Simulation summary

B2 GaNi [Pm-3m] by RPBE => volume per atom 13 Å3/atom [experiment: volume = 12.02 Å³/atom (diffraction)]
orthorhombic Ba<sub>2</sub>In<sub>2</sub>Se<sub>5</sub> [Pbca] by PBE0 => volume per atom 32 Å3/atom [experiment: volume = 30.57 Å³/atom (diffraction)]
tolbachite (Cl<sub>2</sub>Cu) [C2/m] by SCAN => volume per atom 22 Å3/atom [experiment: volume = 21.92 Å³/atom (diffraction)]
triclinic O<sub>11</sub>Pb<sub>2</sub>Se<sub>2</sub>V<sub>2</sub> [P-1] by DFT-LDA => volume per atom 13 Å3/atom [experiment: volume = 14.04 Å³/atom (293 K, diffraction)]
corundum-type V2O3 [R-3c] by LAK => volume per atom 10 Å3/atom [experiment: volume = 9.88 Å³/atom (diffraction)]
tetragonal spinel LiNbO<sub>4</sub>Zn by r²SCANh => volume per atom 11 Å3/atom [experiment: volume = 11.09 Å³/atom (diffraction)]
rhombohedral PtTe [R-3m] by rVV10 => volume per atom 25 Å3/atom [experiment: volume = 22.65 Å³/atom (diffraction)]
orthorhombic MgO<sub>5</sub>Te<sub>2</sub> [Pbcn] by HSE => volume per atom 15 Å3/atom [experiment: volume = 14.44 Å³/atom (295 K, diffraction)]
monoclinic In<sub>2</sub>Li<sub>2</sub>S<sub>6</sub>Si [Cc] by HSE => volume per atom 22 Å3/atom [experiment: volume = 21.87 Å³/atom (296 K, diffraction)]
trigonal Al<sub>3</sub>Pt<sub>2</sub> [P-3m1] by GGA-PBEsol => volume per atom 16 Å3/atom
D022 Pd<sub>3</sub>Ta [I4/mmm] by PBE0 => volume per atom 15 Å3/atom [experiment: volume = 15.01 Å³/atom (diffraction)]
ZrIr [Pm-3m] by r²SCAN+D3 => volume per atom 18 Å3/atom [experiment: volume = 18.26 Å³/atom (diffraction)]
A15 IrNb<sub>3</sub> by r²SCAN+D4 => volume per atom 17 Å3/atom [experiment: volume = 16.89 Å³/atom (diffraction)]
rocksalt LaSe [Fm-3m] by optB88-vdW => volume per atom 28 Å3/atom [experiment: volume = 27.60 Å³/atom (diffraction)]
HgIn2Se4 [I-4] by rev-vdW-DF2 => volume per atom 29 Å3/atom [experiment: volume = 28.00 Å³/atom (diffraction)]
melonite (NiTe<sub>2</sub>) by RPBE => volume per atom 24 Å3/atom [experiment: volume = 22.94 Å³/atom (diffraction)]
LiV3O8 [P21/m] by vdW-DF2 => volume per atom 12 Å3/atom [experiment: volume = 11.48 Å³/atom (diffraction)]
cubic Ta [Im-3m] by vdW-DF3-opt2 => volume per atom 18 Å3/atom [experiment: volume = 18.01 Å³/atom (diffraction)]
tetragonal Na3SbS4 [P-421c] by vdW-DF-cx => volume per atom 23 Å3/atom [experiment: volume = 23.39 Å³/atom (diffraction)]
cubic OsSe<sub>2</sub> [Pa-3] by GGA-PBE => volume per atom 18 Å3/atom [experiment: volume = 17.52 Å³/atom (diffraction)]
wurtzite-stannite CdCu<sub>2</sub>S<sub>4</sub>Si by vdW-DF-cx => volume per atom 19 Å3/atom [experiment: volume = 19.24 Å³/atom (diffraction)]
orthorhombic Cl<sub>2</sub>Cr [Pnnm] by optB88-vdW => volume per atom 22 Å3/atom [experiment: volume = 22.88 Å³/atom (diffraction)]
rhombohedral F<sub>3</sub>In [R-3c] by r²SCAN+D3 => volume per atom 14 Å3/atom [experiment: volume = 15.19 Å³/atom (diffraction)]
alpha-SeSn by vdW-DF-cx => volume per atom 26 Å3/atom [experiment: SeSn (Fm-3m): volume = 27.27 Å³/atom (diffraction)]
orthorhombic CdCs<sub>2</sub>Ge<sub>3</sub>Se<sub>8</sub> [P2<sub>1</sub>2<sub>1</sub>2<sub>1</sub>] by MS2 => volume per atom 33 Å3/atom [experiment: volume = 31.10 Å³/atom (293 K, diffraction)]
γ-CuI [F-43m] by optB86b-vdW => volume per atom 27 Å3/atom [experiment: volume = 29.08 Å³/atom (diffraction)]
orthorhombic BaGd<sub>2</sub>O<sub>5</sub>Zn [Pnma] by HSEsol => volume per atom 14 Å3/atom [experiment: volume = 14.36 Å³/atom (diffraction)]
LuNi [Pnma] by PET-OMATPES (a learned potential that was trained on r²SCAN), at its own relaxed structure and not DFT's => volume per atom 18 Å3/atom
orthorhombic BaOSZn [Cmcm] by optB86b-vdW => volume per atom 19 Å3/atom [experiment: volume = 19.47 Å³/atom (240 K, diffraction)]
HoPO4 [I41/amd] by r²SCAN+D3 => volume per atom 12 Å3/atom [experiment: volume = 11.86 Å³/atom (diffraction)]
tetragonal As<sub>2</sub>U [P4/nmm] by HSE => volume per atom 22 Å3/atom [experiment: volume = 21.15 Å³/atom (diffraction)]
CsGdCdSe3 [Cmcm] by AM05 => volume per atom 32 Å3/atom [experiment: volume = 31.48 Å³/atom (153 K, diffraction)]